When monoclinic BCaHO$_{3}$ (space group P2$_{1}$/c) is calculated with the RPA on the volume (on r2SCAN's orbitals), the volume in the random-phase approximation is 10.67 Å3/atom. In experiments on it, the volume is 10.61 Å³/atom (diffraction). We ran the RPA on the volume (on r2SCAN's orbitals) on hexagonal CaCo$_{2}$H$_{6}$ (space group P6/mmm) and found that its volume in the random-phase approximation is 8.09 Å3/atom. We ran the RPA on the volume (on r2SCAN's orbitals) on pyrochlore Hf$_{2}$O$_{7}$Y$_{2}$ and found that its volume in the random-phase approximation is 12.91 Å3/atom. When trigonal H$_{8}$Mg$_{5}$O$_{9}$ (space group P$\bar{3}$m1) is calculated with the RPA on the volume (on r2SCAN's orbitals), the volume in the random-phase approximation is 8.26 Å3/atom. When tetragonal AgIn$_{3}$Sb$_{2}$Te$_{2}$ (space group P$\bar{4}$m2) is calculated with the RPA on the volume (on r2SCAN's orbitals), the volume in the random-phase approximation is 33.82 Å3/atom. We ran the RPA on the volume (on r2SCAN's orbitals) on orthorhombic Al$_{2}$B$_{2}$Co$_{3}$ (space group Cmmm) and found that its volume in the random-phase approximation is 9.92 Å3/atom. We ran the RPA on the volume (on r2SCAN's orbitals) on tetragonal Cu$_{2}$Li$_{2}$Se$_{4}$Zr (space group I$\bar{4}$2m) and found that its volume in the random-phase approximation is 22.52 Å3/atom. We ran the RPA on the volume (on PBEsol's orbitals) on monoclinic KNa$_{3}$O$_{5}$W (space group C2/m) and found that its volume in the random-phase approximation is 14.67 Å3/atom. When it is measured, the volume is 15.13 Å³/atom (diffraction). When alpha-HO$_{2}$Sc (space group Pnma) is calculated with the RPA on the volume (on r2SCAN's orbitals), the volume in the random-phase approximation is 9.94 Å3/atom. When AgAlTe2 (space group I-42d) is calculated with the RPA on the volume (on r2SCAN's orbitals), the volume in the random-phase approximation is 30.49 Å3/atom. Experiment gives AgAlTe2 (I-42d) a volume of 29.31 Å³/atom (diffraction). When tetragonal AgAlSnTe$_{4}$ (space group I$\bar{4}$) is calculated with the RPA on the volume (on r2SCAN's orbitals), the volume in the random-phase approximation is 32.88 Å3/atom. We ran the RPA on the volume (on r2SCAN's orbitals) on orthorhombic MgN$_{2}$Si (space group Pna2$_{1}$) and found that its volume in the random-phase approximation is 10.64 Å3/atom. When hexagonal PPtTh (space group P$\bar{6}$m2) is calculated with the RPA on the volume (on r2SCAN's orbitals), the volume in the random-phase approximation is 20.17 Å3/atom. We ran the RPA on the volume (on r2SCAN's orbitals) on tetragonal GeLi$_{2}$PbS$_{4}$ (space group I$\bar{4}$2m) and found that its volume in the random-phase approximation is 20.40 Å3/atom. When monoclinic AlKO$_{3}$Rb$_{2}$ (space group C2/m) is calculated with the RPA on the volume (on r2SCAN's orbitals), the volume in the random-phase approximation is 18.58 Å3/atom. We ran the RPA on the volume (on r2SCAN's orbitals) on Zr2Cu2Be15 (space group R-3m) and found that its volume in the random-phase approximation is 9.75 Å3/atom. When tetragonal Ag$_{4}$Al$_{2}$Ca (space group I4/mmm) is calculated with the RPA on the volume (on r2SCAN's orbitals), the volume in the random-phase approximation is 18.62 Å3/atom. When monoclinic PtTe$_{5}$ (space group P2/m) is calculated with the RPA on the volume (on r2SCAN's orbitals), the volume in the random-phase approximation is 29.34 Å3/atom. When BeAl2SiN4 (space group I-42m) is calculated with the RPA on the volume (on r2SCAN's orbitals), the volume in the random-phase approximation is 9.49 Å3/atom. We ran the RPA on the volume (on r2SCAN's orbitals) on cubic CeKO$_{6}$SbSr (space group F$\bar{4}$3m) and found that its volume in the random-phase approximation is 14.66 Å3/atom. When monoclinic AgAlCdTe$_{3}$ (space group Cm) is calculated with the RPA on the volume (on r2SCAN's orbitals), the volume in the random-phase approximation is 31.86 Å3/atom. When rhombohedral C$_{2}$TaTi (space group R$\bar{3}$m) is calculated with the RPA on the volume (on r2SCAN's orbitals), the volume in the random-phase approximation is 10.58 Å3/atom. When monoclinic NiSi$_{2}$Th$_{2}$ (space group C2/m) is calculated with the RPA on the volume (on r2SCAN's orbitals), the volume in the random-phase approximation is 21.31 Å3/atom. When rhombohedral Be$_{15}$Cu$_{2}$Ta$_{2}$ (space group R$\bar{3}$m) is calculated with the RPA on the volume (on r2SCAN's orbitals), the volume in the random-phase approximation is 9.13 Å3/atom.